{"formula": "LaFe3O4", "sg": "Pm-3n, No. 223", "xc": "DFT (PBEsol)", "remark": "doubtful", "energy of formation [eV/atom]": -1.6}
{"formula": "AgLiWO4", "sg": "I-4, No. 82", "case": "at the lattice parameters of NaLiWO4", "xc": "G0W0+BSE", "binding energy of the lowest direct exciton [eV]": 1.583, "energy of the lowest bright exciton [eV]": 4.137, "refractive index at 589 nm with excitons": 1.828}
{"formula": "Ta2TiSiC4", "sg": "P3m1, No. 156", "case": "biaxially strained by +1% in the (10-10) plane", "xc": "r2SCAN meta-GGA", "density of states within about 0.2 eV of the Fermi level [states/eV per atom]": 0.463, "energy relative to the unstrained cell [meV/atom]": 2.503, "mean in-plane stress, positive in tension [GPa]": 3.089}
{"formula": "GeTeSe", "sg": "P-3m1, No. 164", "case": "at the lattice parameters of PtTeSe", "xc": "rev-vdW-DF2", "density of states within about 0.4 eV of the Fermi level [states/eV per atom]": 0.536}
{"formula": "CaMgCo4", "sg": "F-43m, No. 216", "case": "under uniaxial strain of +1.5% in the [001] direction, other dimensions fixed", "xc": "DFT (PBEsol)", "net moment [μB/atom]": 0.9}
{"formula": "CI3F", "sg": "Pnma", "xc": "HSE06+D3(BJ)", "remark": "doubtful: it includes the strain energy of another functional's geometry", "energy of formation [eV/atom]": -0.3}
{"formula": "PdPtB", "sg": "Fdd2, No. 43", "xc": "r2SCAN meta-GGA", "theoretical band gap [eV]": 0.0}
{"formula": "HfSn2Se6", "sg": "R-3, No. 148", "xc": "HSE06+D3", "volume [Å³/atom]": 27}
{"formula": "Sn6CSe2", "sg": "C2/m, No. 12", "xc": "PET-OMat-S (machine-learned potential)", "bulk modulus [GPa]": 32}
{"formula": "TaFeN4", "sg": "P2_12_12, No. 18", "xc": "DFT (PBEsol)", "volume [Å³/atom]": 9}
{"formula": "scheelite-type BaWO4", "sg": "I4_1/a, No. 88", "case": "initial space group I41/a", "xc": "OFR2", "volume [Å³/atom]": 16}
{"formula": "Hf2Ni4ZnGa", "sg": "P-3m1, No. 164", "case": "uniaxial strain ε = -0.8% along [1-100]", "xc": "r2SCAN meta-GGA", "reflectance at 589 nm [%]": 47.49, "refractive index at 589 nm": 2.627, "extinction coefficient at 589 nm": 2.619, "refractive index at 193 nm": 1.443, "extinction coefficient at 193 nm": 2.258}
{"formula": "C4Br4S3", "sg": "P-1, No. 2", "case": "biaxially strained by -0.75% in the (010) plane", "xc": "DSH", "theoretical smallest direct gap [eV]": 4.018}
{"formula": "Y6ScInN8", "sg": "P2/m", "case": "+0.8% uniaxial strain along [100]", "xc": "SCAN", "theoretical band gap [eV]": 0.9}
{"formula": "MAX-phase Zr2InN", "case": "uniaxial strain ε = -1% along [0001]", "xc": "DFT-LDA", "density of states within about 0.2 eV of the Fermi level [states/eV per atom]": 0.415}
{"formula": "body-centered cubic Ag3PO4", "case": "uniaxial strain ε = +0.8% along [001]", "experimental value": "unstrained Ag3PO4 (cubic H2_1, P-43n): refractive index 1.975 (at 589 nm)", "xc": "sX-LDA", "onset of strong absorption (10 per μm) [eV]": 4.947, "reflectance at 589 nm [%]": 10.19, "refractive index at 589 nm": 1.937, "extinction coefficient at 589 nm": 0.022, "refractive index at 193 nm": 2.328, "extinction coefficient at 193 nm": 0.487}
{"formula": "ordered Hg0.125Mg0.875S0.75Se0.25", "sg": "P3m1, No. 156", "xc": "SOGGA11-X", "theoretical band gap [eV]": 4.3}
{"formula": "HfPo", "sg": "P6_3/mmc, No. 194", "xc": "r2SCAN+SOC", "theoretical band gap [eV]": 0.0}
{"formula": "La2Sc4As2S", "sg": "Cm, No. 8", "case": "biaxially strained by -2.4% in the (001) plane", "xc": "PET-OMat-S (machine-learned potential)", "energy relative to the unstrained cell [meV/atom]": 9.290, "mean in-plane stress, positive in tension [GPa]": -2.591}
{"formula": "Ta2WMo6", "sg": "C2/m, No. 12", "xc": "r2SCAN meta-GGA", "shortest distance from Mo to its first shell of neighbours [Å]": 2.730, "longest distance from Mo to its first shell of neighbours [Å]": 2.779}
{"formula": "SnTe2", "sg": "I4/mcm, No. 140", "xc": "HSE06 hybrid DFT", "energy of formation [eV/atom]": -0.1}
{"formula": "YWAs3", "sg": "P2_1/m, No. 11", "xc": "r2SCAN meta-GGA", "volume [Å³/atom]": 30}
{"formula": "CsCl-type MgLa", "experimental value": "volume 31.05 Å³/atom (diffraction)", "xc": "HSE06 hybrid DFT", "volume [Å³/atom]": 32}
{"formula": "PdSnSe4", "sg": "C2/m, No. 12", "case": "initial space group C2/m", "xc": "rVV10", "bulk modulus [GPa]": 46}
{"formula": "Mg2Y6N", "sg": "Fm-3m, No. 225", "xc": "WC", "theoretical band gap [eV]": 0.0}
{"formula": "KH2PO3Te", "sg": "Cm, No. 8", "xc": "GW (G0W0 from PBE)", "theoretical band gap [eV]": 5.4}
{"formula": "Sr3Sb2O4Te2", "sg": "R-3m", "xc": "MACE-MPA-0+D3(BJ) (machine-learned potential)", "energy of formation [eV/atom]": -1.7}
{"formula": "Y2Ni6AlTl3", "sg": "C2/m, No. 12", "case": "biaxially strained by +3% in the (100) plane", "xc": "MS0", "density of states within about 0.4 eV of the Fermi level [states/eV per atom]": 0.816}
{"formula": "ZnSe", "sg": "I4/mmm", "experimental value": "ZnSe (F-43m): band gap 2.7 eV (p-type)", "xc": "HSE06 hybrid DFT", "remark": "doubtful", "theoretical smallest direct gap [eV]": 2.052}
{"formula": "Ti3WN6", "sg": "Cmc2_1, No. 36", "xc": "r2SCAN meta-GGA", "volume [Å³/atom]": 11}
{"formula": "Mo2N", "sg": "I4_1/amd, No. 141", "case": "under uniaxial strain of +2.4% in the [110] direction, other dimensions fixed", "xc": "r2SCAN meta-GGA", "reflectance at 589 nm [%]": 57.91, "refractive index at 589 nm": 4.303, "extinction coefficient at 589 nm": 3.574, "refractive index at 193 nm": 1.493, "extinction coefficient at 193 nm": 2.479}
{"formula": "BeAg2PbS4", "sg": "I-42m, No. 121", "xc": "PET-MAD-S 1.6 (machine-learned potential)", "lowest optical phonon at the zone centre (negative if imaginary) [cm⁻¹]": 48.38}